DFT results

tetragonal ordered Hf0.2Zr0.8Zn in No. 123, uniaxial [100] strain of -0.8%; r²SCAN; cell volume per atom: 18.2 Å3/atom
monoclinic ordered Al1.5Ga0.5Se3 in No. 8, +3% (001) biaxial strain; PET-OMAD-S (machine-learned potential); cell volume per atom: 28.7 Å3/atom
InBN2 in P3m1; rMS-RPBEl; cell volume per atom: 10.7 Å3/atom
orthorhombic SrCaAuN in No. 63; GGA-PBEsol; cell volume per atom: 21.0 Å3/atom
tetragonal YIn2AlP4 in No. 139; GGA-PBEsol; cell volume per atom: 20.0 Å3/atom
trigonal Cd2Al2Te5 in No. 164; MACE-MPA-0+D3(BJ) (machine-learned potential); cell volume per atom: 30.5 Å3/atom
orthorhombic YCoIr4 in No. 65; PET-OMat-S (machine-learned potential); cell volume per atom: 16.6 Å3/atom
monoclinic RuCu11 in No. 12; GGA-PBEsol; cell volume per atom: 11.5 Å3/atom
Ti3V2N4 in C2/m, at 12 GPa; PET-MAD-S 1.6 (machine-learned potential); cell volume per atom: 9.4 Å3/atom
trigonal ordered Al4.5In1.5N in No. 164; HISS; cell volume per atom: 17.3 Å3/atom
tetragonal BaLuMn2O6 in No. 123; GGA-PBEsol; cell volume per atom: 11.1 Å3/atom
trigonal Pb3GeSn2 in No. 156; GGA-PBEsol; cell volume per atom: 35.4 Å3/atom
Y2Sn in P4/nmm; rMS-RPBEl; cell volume per atom: 29.4 Å3/atom
Ba7GaBi2O2 in I4/mmm; GGA-PBEsol; cell volume per atom: 33.6 Å3/atom
hexacelsian (BaAl2Si2O8) in No. 147; GGA-PBEsol; cell volume per atom: 14.6 Å3/atom [measured: BaAl2Si2O8 (P21/c): volume 14.31 Å³/atom (diffraction)]
Ta3Mo4 in I4mm; EAM (force field); cell volume per atom: 16.5 Å3/atom